[DFT (PBE)] Cs2O (cesium oxide) (R-3m, No. 166), -3% uniaxial strain along [1-100]: atomic volume = 38.7 Å³/atom; vs expt.: unstrained Cs2O (R-3m): volume = 33.10 Å³/atom (diffraction)
[PET-OMAD-S (machine-learned potential)] Hf2Zr3N5 (R-3m), -1.2% uniaxial strain along [1-100]: atomic volume = 11.6 Å³/atom
[DFT (PBE)] Pb4SnInLa4 (P4/m, No. 83): volumetric mass density = 8.267 g/cc, mean nearest-neighbour (NN) spacing = 3.187 Å, a-axis lattice constant = 8.299 Å, c-axis lattice parameter = 4.719 Å, mean first-shell distance at the Pb site = 3.061 Å
[hybrid DFT (HSE06)] wurtzite MgO (P63mc): calculated band gap Eg = 5.09 eV; vs expt.: MgO (rock-salt, Fm-3m): band gap = 7.8 eV (approximate)
[rev-vdW-DF2] Mn4SeTe3 (P4mm, No. 99), -0.5% biaxial strain in the (001) plane: perpendicular strain ε⊥ along the (001) normal = 0.468 %
[mBJ] FeLiF4 (I41/amd, No. 141), at 5 GPa (remark: not the ground state): highest spin moment of any atom = 4.313 Bohr magnetons
[DFT (LDA)] β-FeB (Pnma), spins alternating (010) planes (remark: doubtful: it includes the strain energy of another functional's geometry): total energy with respect to the ferromagnetically initialised solution = 63.05 meV per Fe atom
[PBE+U] Mn2YLiF8 (I422, No. 97): a-axis lattice constant = 5.281 Å, c-axis lattice parameter = 10.59 Å